Simulation summary

[DFT-PBE] TiCrO4 (Pmn21), +2.25% [010]/[001] shear strain: calculated band gap = 0.00 eV
[r2SCAN+D3(BJ)] HgZnSTe (P3m1), +1.5% equibiaxial strain in (0001) (remark: doubtful: the gap is so narrow that the bands may be crossed or inverted): calculated band gap = 0.12 eV
[GW (G₀W₀@PBE)] rutile (TiO2), +3% equibiaxial strain in (001): calculated band gap = 3.29 eV; vs measured: unstrained TiO2 (rutile, P42/mnm): band gap 3.0 eV (direct)
[PW91] LaRu2As2 (I4/mmm): calculated band gap = 0.00 eV; vs measured: band gap 0 eV (a metal, no gap)
[WC] Ba2SrTi3O9 (Amm2), +2.4% equibiaxial strain in (001): calculated band gap = 2.03 eV
[DFT-PBE] Sn3GeSi2N8 (C2): calculated band gap = 0.88 eV
[DFT-HSE06] HgZnSe2 (P3m1): calculated band gap = 0.37 eV
[DFT-PBEsol] In3Ga3N4As2 (Cm), +2% equibiaxial strain in (001): calculated band gap = 0.00 eV
[PBEsol+D3(BJ)] CuCd5O6 (P31m): calculated band gap = 0.00 eV
[rSCAN] Mg6S5Se (P3m1): calculated band gap = 3.41 eV
[r2SCAN+rVV10] CdV2O6 (Fm-3m), under 10 GPa: calculated band gap = 0.27 eV
[GW (G₀W₀@PBE)] MoSeTe (P-6m2), -1% equibiaxial strain in (0001) (remark: doubtful): calculated band gap = 0.94 eV